Simulation summary

Within SCAN+rVV10, neutral antisite Te on the Se sublattice (Te(Se)) (site 2 of 2) in ordered GeS0.4Se0.4Te0.2 (space group #8) (periodic cell with 30 atoms) is found to have a theoretical largest gap near EF of 0.268 eV and a theoretical E_gap (HOMO-LUMO) of 0.268 eV. A P dopant on a Se site (P(Se)) in TiPt2S5Se (space group #156) (1 out of 4) was studied in mBEEF, where its theoretical largest gap near EF equals 0.266 eV and its theoretical E_gap (HOMO-LUMO) equals 0.000 eV. In the lab, HFeSO5 (Pnma) shows an ordered moment of 4.55 μB (for Fe, 4.2 K, neutron powder diffraction). Within HSE06, tavorite-type HFeSO5 (remark: not the ground state) is found to have a theoretical largest gap near EF of 2.989 eV, a theoretical E_gap (HOMO-LUMO) of 2.989 eV and a maximum site-projected spin moment of 4.241 Bohr magnetons. Ba3Mn3Zn3Se8S (space group #8) (distant pair) was studied in LDA (remark: not the ground state), where its theoretical largest gap near EF equals 0.558 eV and its theoretical E_gap (HOMO-LUMO) equals 0.558 eV. Neutral interstitial O (O(i)) in Ca4MgSe5 (space group #166) (periodic cell with 30 atoms) was studied in DD-r2SCANH, where its theoretical largest gap near EF equals 3.532 eV and its theoretical E_gap (HOMO-LUMO) equals 3.532 eV. CuP2O4H4 (space group P21/c) was studied in HSE06+D3(BJ) (remark: doubtful), where its theoretical largest gap near EF equals 4.201 eV. HgTl4S2 (space group P-1) was studied in HSE06, where its theoretical largest gap near EF equals 1.017 eV and its theoretical E_gap (HOMO-LUMO) equals 1.017 eV. Within HSE06, NaBa3BiO6 (space group #167) is found to have a theoretical largest gap near EF of 3.657 eV and a theoretical E_gap (HOMO-LUMO) of 3.657 eV. Within HSE06, CsNa2P (space group #59) is found to have a theoretical largest gap near EF of 0.927 eV and a theoretical E_gap (HOMO-LUMO) of 0.927 eV. Within rVV10, O1-NiO2 (space group P-3m1) is found to have a theoretical largest gap near EF of 0.646 eV and a theoretical E_gap (HOMO-LUMO) of 0.646 eV. Experiment gives undoped MgSiN2 (wurtzite-type superstructure, orthorhombic, Pna21) a band gap of 5.6 eV (powder, X-ray absorption and emission spectroscopy). Se substituting for Si in orthorhombic MgSiN2 (space group Pna21) (1 in 8) was studied in HISS, where its theoretical largest gap near EF equals 3.904 eV and its theoretical E_gap (HOMO-LUMO) equals 3.904 eV. Within M06-SX, ordered Mg0.25Cd0.25Zn0.5O (space group #25) is found to have a theoretical largest gap near EF of 2.543 eV and a theoretical E_gap (HOMO-LUMO) of 2.543 eV.